Calculated properties

PBEsol gives monoclinic ZrTaSi2O7 [C2] (remark: doubtful: a missing or small moment may come from starting with too little spin, or none) a ΔEf of -2.66 eV per atom.
LDA gives rhombohedral InAl4P2Sb3 [R3m] (remark: doubtful: it includes the strain energy of another functional's geometry) a ΔEf of -0.19 eV per atom.
SevenNet-0 (machine-learned potential) predicts that orthorhombic MoAu5 intermetallic [Cmmm] (remark: not the ground state) has a ΔEf of 0.16 eV per atom.
PET-OMat-S (machine-learned potential) predicts that hexagonal ScMo2B6 (scandium molybdenum boride) [P6/mmm] has a ΔEf of -0.57 eV per atom.
rVV10 predicts that monoclinic Ba2SrMg2P4 (barium strontium magnesium phosphide) [C2/m] (remark: doubtful: it includes the strain energy of another functional's geometry) has a ΔEf of -1.02 eV per atom.
MS-PBEl predicts that GeTe3 [P4/mmm] has a ΔEf of 0.03 eV per atom.
PBEsol predicts that Sc2RhNi [P4/mmm] has a ΔEf of -0.74 eV per atom.
MS2 gives tetragonal Cu2InBSe4 [I-4] (remark: doubtful: it includes the strain energy of another functional's geometry) a ΔEf of -0.22 eV per atom.
AM05 predicts that tetragonal Hf2Pt3 intermetallic [I4/mmm] has a ΔEf of -1.10 eV per atom.
WC gives cubic LaCu4In intermetallic [F-43m] a ΔEf of -0.23 eV per atom.
r2SCAN+SOC gives tetragonal LaZnGe2Si [I4mm] a ΔEf of -0.37 eV per atom.
PBEsol predicts that hexagonal Au2Ag3In intermetallic [P-6m2] has a ΔEf of 0.00 eV per atom.
SCAN gives tetragonal KRb4CuO2Se [P4/mmm] (remark: doubtful: it includes the strain energy of another functional's geometry) a ΔEf of -1.22 eV per atom.
r2SCAN gives monoclinic ordered Sc0.5Al0.5N [C2/m] a ΔEf of -1.73 eV per atom.
LDA gives LiTiPtIn [F-43m] a ΔEf of -0.72 eV per atom.
optB86b-vdW gives tetragonal Zr2ZnSi (zirconium zinc silicide) [P4/mmm] (remark: doubtful: it includes the strain energy of another functional's geometry) a ΔEf of -0.40 eV per atom.
r2SCAN predicts that Cd3Hg3S4Se2 [P3m1] has a ΔEf of -0.52 eV per atom.
LDA gives monoclinic SnGeSi2O8 [P2/m] (remark: doubtful: it includes the strain energy of another functional's geometry) a ΔEf of -2.44 eV per atom.
WC gives YTaN2O [Ima2] (remark: doubtful: it includes the strain energy of another functional's geometry) a ΔEf of -2.26 eV per atom.
r2SCAN-L gives orthorhombic BaAgInGa2 intermetallic [Imm2] (remark: doubtful: it includes the strain energy of another functional's geometry) a ΔEf of -0.40 eV per atom.
PET-MAD-S 1.6 (machine-learned potential) gives trigonal Ga2AlAsN2 [P3m1] a ΔEf of -0.49 eV per atom.
r2SCAN+rVV10 gives monoclinic Cs2PbZn2Se3S [Cm] a ΔEf of -1.06 eV per atom.
PBEsol predicts that MgGaAsO [Pca21] has a ΔEf of -1.27 eV per atom.
AM05 gives orthorhombic Ag2PdPt5 intermetallic [Amm2] a ΔEf of 0.05 eV per atom.
LDA predicts that rhombohedral TiTeHI [R3m] has a ΔEf of -0.83 eV per atom.
HSE06 gives HfTa3Cr8 [P-4m2] a ΔEf of 0.61 eV per atom.
SevenNet-l3i5 (machine-learned potential) predicts that rhombohedral Cu2Pb3Se2Te3 [R3m] has a ΔEf of -0.23 eV per atom.
PBEsol predicts that tetragonal AgInGa4S4Se4 [P-42m] has a ΔEf of -0.55 eV per atom.
Measurements on AuSn (P63/mmc) find a formation enthalpy of -30.5 kJ/mol (at 273 K, by metal solution calorimetry). AM05 predicts that δ-AuSn [P6_3/mmc] (remark: doubtful: it includes the strain energy of another functional's geometry) has a ΔEf of -0.19 eV per atom.
HSE06 predicts that hexagonal ScNiAl intermetallic [P-62m] (remark: doubtful: it includes the strain energy of another functional's geometry) has a ΔEf of -0.68 eV per atom.
HSE06 gives ZnZr3N4 [I4/mmm] a ΔEf of -1.40 eV per atom.
SevenNet-l3i5 (machine-learned potential) gives monoclinic ordered Mg0.75Hg0.25Te [Pm] a ΔEf of -0.69 eV per atom.